Calculated properties

With RPBE, we obtain for CaCdSn2 (space group P4/mmm, tetragonal) (-1.2% biaxial strain parallel to (001)) a density of states within about 0.2 eV of the Fermi energy of 0.413 states/eV per atom.
With PBEsol, we obtain for GaMn3 (space group Fm-3m, cubic) (at the lattice parameters of Mn3Si) a density of states within about 0.2 eV of the Fermi energy of 1.369 states/eV per atom, an average band velocity magnitude at E_F of 1.649 10⁵ m/s, a degree of spin polarisation around E_F of 34.96 % and a largest single-site spin moment (m_max) of 1.078 μB. Experimentally, unstrained GaMn3 (I4/mmm) has an ordered moment of 2 μB (powder, for Mn, neutron diffraction).
Calculations on TiNbCN (space group P3m1) with PBEsol yield a density of states within about 0.2 eV of the Fermi energy of 0.733 states/eV per atom, an average band velocity magnitude at E_F of 2.476 10⁵ m/s, a direction-averaged Drude plasma frequency of 3.789 eV, a Drude ħω_p (ab-plane component) of 4.102 eV, a Drude plasma energy ħω_p along the c axis of 3.070 eV and a (ρλ)_avg over directions of 10.15 10⁻¹⁶ Ω m².
Calculations on CuPt-ordered AsGa2Sb with LDA (remark: doubtful) yield a density of states within about 0.2 eV of the Fermi energy of 0.036 states/eV per atom.
Calculations on AsGa4N3 (space group P3m1, trigonal) with r2SCAN+D4 yield a density of states within about 0.2 eV of the Fermi energy of 0.118 states/eV per atom.
Calculations on SiTa (space group Cmmm, orthorhombic) with rSCAN yield a density of states within about 0.2 eV of the Fermi energy of 0.414 states/eV per atom and an average band velocity magnitude at E_F of 8.330 10⁵ m/s.
With PBEsol, we obtain for C3Ta2V (space group P-6, hexagonal) (at the lattice parameters of Ta2VN3) a density of states within about 0.2 eV of the Fermi energy of 0.617 states/eV per atom.
With revTPSS, we obtain for PtSe4V (space group P2/m, monoclinic) a density of states within about 0.2 eV of the Fermi energy of 0.492 states/eV per atom, a degree of spin polarisation around E_F of 57.53 % and a largest single-site spin moment (m_max) of 1.399 μB.
Calculations on AgBiBr4 (space group R-3m, rhombohedral) with PBE+D3(BJ) (remark: doubtful) yield a density of states within about 0.2 eV of the Fermi energy of 0.465 states/eV per atom.
With PBE, we obtain for B4Ru (space group Pnnm, orthorhombic) (-1.2% [100] uniaxial strain) a density of states within about 0.2 eV of the Fermi energy of 0.221 states/eV per atom, a ΔE vs. the undeformed cell of 0.864 meV per atom and a uniaxial stress (tension positive) of -3.156 GPa.
With rev-vdW-DF2, we obtain for AuFeOS (space group R3m) (+2.4% biaxial strain in the (0001) plane, other dimensions held) (remark: doubtful: the average over energy may be far from the value at the Fermi level itself, and can even change the other way) a density of states within about 0.2 eV of the Fermi energy of 0.441 states/eV per atom, an average band velocity magnitude at E_F of 2.765 10⁵ m/s and a degree of spin polarisation around E_F of -37.50 %.
Calculations on L12 Ni3Pt (space group Pm-3m) (+1.5% biaxial strain in the (001) plane) with PBE yield a density of states within about 0.2 eV of the Fermi energy of 1.650 states/eV per atom, an average band velocity magnitude at E_F of 2.489 10⁵ m/s, a degree of spin polarisation around E_F of -68.45 %, a largest single-site spin moment (m_max) of 0.735 μB, a ΔE vs. the undeformed cell of 4.121 meV per atom and a mean in-plane normal stress in the tension-positive convention of 3.579 GPa.
Calculations on BLaLu3 (space group Pm-3m, cubic) with PBEsol yield a density of states within about 0.2 eV of the Fermi energy of 1.214 states/eV per atom.
With PBE, we obtain for γ′-Co3Ta a density of states within about 0.2 eV of the Fermi energy of 0.981 states/eV per atom and an average band velocity magnitude at E_F of 2.505 10⁵ m/s.
Calculations on CNRuV (space group P3m1, trigonal) (at the lattice parameters of RuMoCN) with r2SCAN yield a density of states within about 0.2 eV of the Fermi energy of 0.633 states/eV per atom.
With PBEsol, we obtain for TaTi (space group Cmmm, orthorhombic) (at the lattice parameters of HfTa) a density of states within about 0.2 eV of the Fermi energy of 1.991 states/eV per atom and an average band velocity magnitude at E_F of 3.203 10⁵ m/s.
With PBEsol, we obtain for C4Mo3Nb3 (space group P4mm, tetragonal) (+0.8% biaxial strain parallel to (001)) a density of states within about 0.2 eV of the Fermi energy of 0.466 states/eV per atom, a ΔE vs. the undeformed cell of 2.794 meV per atom and a mean in-plane normal stress in the tension-positive convention of 4.814 GPa.
With PBE, we obtain for N2NbZr (space group P4/mmm, tetragonal) (+2.4% biaxial strain parallel to (001)) a density of states within about 0.2 eV of the Fermi energy of 0.481 states/eV per atom and a mean in-plane normal stress in the tension-positive convention of 12.96 GPa.
With PBE, we obtain for MgAlCH (space group P4/mmm) (-0.75% uniaxial strain along [110]) a density of states within about 0.2 eV of the Fermi energy of 0.104 states/eV per atom.
With r2SCAN, we obtain for C2MoTa (space group Imm2, orthorhombic) a density of states within about 0.2 eV of the Fermi energy of 0.577 states/eV per atom and an average band velocity magnitude at E_F of 3.353 10⁵ m/s.
Calculations on CGeSi6 (space group Cm, monoclinic) (-1.2% biaxial strain parallel to (100)) with rSCAN yield a density of states within about 0.2 eV of the Fermi energy of 0.077 states/eV per atom.
Calculations on a free-standing 2D crystal of Bi2Br2HfZr (+1.5% in-plane biaxial strain) with WC yield a density of states within about 0.2 eV of the Fermi energy of 0.513 states/eV per atom.
With LAK, we obtain for Li2O4PbPd (space group I-4m2, tetragonal) a density of states within about 0.2 eV of the Fermi energy of 0.201 states/eV per atom.
Calculations on AuLuSn (space group F-43m, cubic) (external pressure of 3 GPa) with PW91 yield a density of states within about 0.2 eV of the Fermi energy of 0.071 states/eV per atom.
With PBEsol, we obtain for TaWMo (space group Fmm2) (+1.6% biaxial strain in the (001) plane, other dimensions held) a density of states within about 0.2 eV of the Fermi energy of 0.482 states/eV per atom and an average band velocity magnitude at E_F of 7.496 10⁵ m/s.
With PBEsol, we obtain for LaP2Ru2 (space group I4/mmm, tetragonal) a density of states within about 0.2 eV of the Fermi energy of 0.545 states/eV per atom.
Calculations on Mn6N2NiPt (space group P4/mmm, tetragonal) (+2.4% biaxial strain parallel to (001)) with LDA yield a density of states within about 0.2 eV of the Fermi energy of 1.236 states/eV per atom and a mean in-plane normal stress in the tension-positive convention of 16.08 GPa.
Calculations on B2NSb (space group R3m) with SCAN yield a density of states within about 0.2 eV of the Fermi energy of 0.181 states/eV per atom and an average band velocity magnitude at E_F of 4.337 10⁵ m/s.
With RPBE, we obtain for α-Ta a density of states within about 0.2 eV of the Fermi energy of 1.374 states/eV per atom and an average band velocity magnitude at E_F of 5.729 10⁵ m/s.
With TPSS, we obtain for Al5Co2MnPtAu (space group Pm) a density of states within about 0.2 eV of the Fermi energy of 0.413 states/eV per atom, a degree of spin polarisation around E_F of -31.21 % and a largest single-site spin moment (m_max) of 1.701 μB.
Calculations on purple plague (AuAl2) (space group Fm-3m) (+0.8% uniaxial strain along [001]) with r2SCAN+D3(BJ) yield a density of states within about 0.2 eV of the Fermi energy of 0.295 states/eV per atom and an average band velocity magnitude at E_F of 11.25 10⁵ m/s.
Calculations on AgAuCuSn (space group P3m1) (-2% biaxial strain in the (0001) plane) with LDA yield a density of states within about 0.2 eV of the Fermi energy of 0.413 states/eV per atom and an average band velocity magnitude at E_F of 9.004 10⁵ m/s.